formula  symmetry  case  theory  remark  result  experiment
Al6P3AsSb2  P3m1, no. 156  -  PET-MAD-S 1.6 (machine-learned potential)  -  elastic constant C44 32.30 GPa; Poisson's ratio (Hill average) 0.267; Vickers hardness (empirical estimate) 5.625 GPa; longitudinal speed of sound in a polycrystal 5.924 km/s; transverse speed of sound in a polycrystal 3.338 km/s; elastic Debye temperature 384.7 K  -
FePtNi4  P2/m, no. 10  -  HISS  -  volume 12.9 Å³/atom  -
Mg2AlGeP  P2_1/m, no. 11  -  HLE17  -  density of states within about 0.2 eV of the Fermi level 0.099 states/eV per atom  -
AgNi2VS4  P-42m, no. 111  -  OFR2  doubtful: it includes the strain energy of another functional's geometry  energy of formation -0.61 eV/atom  -
CaLaAuZn  F-43m, no. 216  -  AM05  -  volume 23.9 Å³/atom  -
ScPO4 (scandium(III) phosphate)  P2_1/c, no. 14  -  r²SCAN  -  energy of formation -2.75 eV/atom  -
Cs2Ge2O3  R-3m  -  r2SCAN+rVV10  -  mean electron mass 0.35 m_e  -
tetragonal zircon BiVO4  I41/amd  -  HSE  -  computed band gap 3.73 eV  -
GaAl3As2Bi2  P3m1  -  LDA  -  volume 26.4 Å³/atom  -
VZr2Se5S  Cm, no. 8  -  r²SCAN  -  net moment 0.12 μB/atom  -
NbAs  I41md  +2.4% biaxial strain in the (100) plane, other dimensions held  GGA-PBEsol  -  lowest optical phonon at the zone centre (negative if imaginary) 140.5 cm⁻¹  -
K2SeI4  I4/mmm, no. 139  -  HSE  -  computed smallest direct gap 2.551 eV  -
ordered LuIn0.5Ga0.5N2  Amm2, no. 38  -  r²SCAN  -  volume 15.0 Å³/atom  -
Bi2WO6  Aea2  at 8 GPa  PET-OMat-S (machine-learned potential)  -  volume 13.2 Å³/atom  Bi2WO6 (Pca21) at ambient pressure: volume 13.53 Å³/atom (296 K, diffraction)
K2Te (dipotassium telluride)  Fm-3m, no. 225  uniaxially strained by +3% along [001]  LDA  -  energy relative to the unstrained cell 1.926 meV/atom; uniaxial stress, positive in tension 0.609 GPa  -
L12 MnPt3  Pm-3m, no. 221  under biaxial strain of +1% in the (111) plane  r²SCAN  -  net moment 1.16 μB/atom  unstrained MnPt3 (Cu3Au type, Pm-3m): saturation moment per atom 1.03 μB (77 K)
CrRu2Ga  Fm-3m, no. 225  -  AM05  -  density of states within about 0.2 eV of the Fermi level 0.860 states/eV per atom; mean Fermi velocity 1.879 10⁵ m/s; spin polarisation near the Fermi level 85.34 %; largest spin moment on one atom 1.354 μB  -
Mn3FeAu2C2  Pm, no. 6  -  r²SCAN  -  volume 12.0 Å³/atom  -
BaFeO3  Pm-3m, no. 221  -  BEEF-vdW  -  volume 12.6 Å³/atom  BaFeO3 (R3m): volume 13.08 Å³/atom (293 K, diffraction)
GaAlP2  P3m1  +2.4% shear strain between [1-100] and [0001]  r²SCAN  without LO-TO splitting  top optical phonon 444 cm-1  -
AgHg2InSe3S  Cm, no. 8  -  GGA-PBEsol  -  volume 27.1 Å³/atom  -
Sn4Ge7Si  P3m1  -  GGA-PBEsol  -  density of states within about 0.4 eV of the Fermi level 0.174 states/eV per atom  -
SrAl2C2  P-3m1, no. 164  under biaxial strain of -0.5% in the (0001) plane  PET-OMat-S (machine-learned potential)  -  volume 14.2 Å³/atom  -
Cu2YGaSe4  I-42m  -  GGA-PBEsol  doubtful  static permittivity 12.3  -
Ba2PdCuAl6  R-3m  -  GGA-PBEsol  -  lowest optical phonon at the zone centre (negative if imaginary) 54.60 cm⁻¹  -
MgIn2O4 (magnesium indate)  Imma, no. 74  -  r²SCAN  -  density 6.016 g/cm³; mean distance to the nearest neighbour 2.090 Å; lattice constant a 6.242 Å; lattice constant b 6.358 Å; lattice constant c 8.845 Å; mean distance from the In site to its first shell of neighbours 2.128 Å  -
Co3In2Ge2  Immm  -  LDA  -  density of states within about 0.2 eV of the Fermi level 0.604 states/eV per atom  -
Nb2VRh  P4/mmm, no. 123  under biaxial strain of +3% in the (001) plane  r²SCAN  without LO-TO splitting  top optical phonon 269 cm-1  -
Mo2CP  P6_3/mmc, no. 194  -  HSE  -  energy of formation -0.17 eV/atom  -
ZnGeAs2  Pna21  -  r²SCAN  -  computed band gap 0.68 eV  ZnGeAs2 (chalcopyrite, I-42d): band gap 1.15 eV (at Γ)
ordered Sc0.5In0.5N  R-3m, no. 166  at p = 5 GPa  r²SCAN  -  volume 11.8 Å³/atom  -
Ru5Ge  P2/m, no. 10  +2% strain along [010], no Poisson relaxation  PBEsol+DMFT  -  computed band gap 0.00 eV  -